DFT results

PET-OMat-S (machine-learned potential) gives spinel MgCr$_{2}$S$_{4}$ a volume of 19.0 Å³/atom.
PET-OMat-S (machine-learned potential) predicts that Ba$_{2}$CeMoS$_{6}$ (P4/mmm, #123) has a volume of 26.3 Å³/atom.
MACE-MPA-0+D3(BJ) (machine-learned potential) predicts that MgCdZn$_{2}$S$_{4}$ (Pm, #6) has a volume of 21.5 Å³/atom.
PBE+D3(BJ) gives NaCl-type CdSe (rock-salt (B1) input geometry) a volume of 22.7 Å³/atom. As measured, CdSe (P63mc) has a volume of 28.05 Å³/atom (diffraction).
AM05 predicts that willemite-II Si$_{3}$N$_{4}$ has a volume of 9.7 Å³/atom. Experiment gives Si3N4 (P63/m) a volume of 10.42 Å³/atom (diffraction).
DFT-PBEsol predicts that Pb$_{2}$SSe (P4/mmm, #123) has a volume of 27.0 Å³/atom.
DFT-PBE predicts that InGaAs$_{2}$ (P3m1, #156) (at 4 gigapascals) has a volume of 25.0 Å³/atom.
optB88-vdW gives WReS2Se2 (P-6m2) (+2.25% biaxial strain in the (0001) plane) a volume of 20.0 Å³/atom.
MACE-MPA-0 (machine-learned potential) gives MgHgO$_{2}$ (P3m1, #156) a volume of 15.0 Å³/atom.
DFT-PBEsol gives Fe3Ni6GeSi2 (P-3m1) a volume of 11.0 Å³/atom.
DFT-PBE predicts that Sn$_{2}$Si$_{5}$ (Imma, #74) has a volume of 23.6 Å³/atom.
DFT-PBEsol gives NbVO$_{4}$ (Cmmm, #65) (remark: not the ground state) a volume of 10.7 Å³/atom.
DFT-PBEsol predicts that cuprite-type Ag$_{2}$O has a volume of 17.4 Å³/atom. When Ag2O (Pn-3m) is measured, the volume is 17.98 Å³/atom (diffraction).
DFT-PBE predicts that In$_{2}$GaAs$_{3}$ (P3m1, #156) (ordered P3m1 structure with 17% unlike-atom pairs) has a volume of 27.7 Å³/atom.
r²SCAN+D4 gives CsCl-type LiAg (Pm-3m) (-2% uniaxial strain along [110]) a volume of 15.3 Å³/atom. In the lab, unstrained LiAg (Pm-3m) shows a volume of 15.90 Å³/atom (diffraction).
rSCAN gives 4H-Ge (P6$_{3}$/mmc, #194) (-4.5% equibiaxial strain in (0001)) a volume of 21.3 Å³/atom. When unstrained Ge (Fd-3m) is measured, the volume is 22.63 Å³/atom (298 K, diffraction).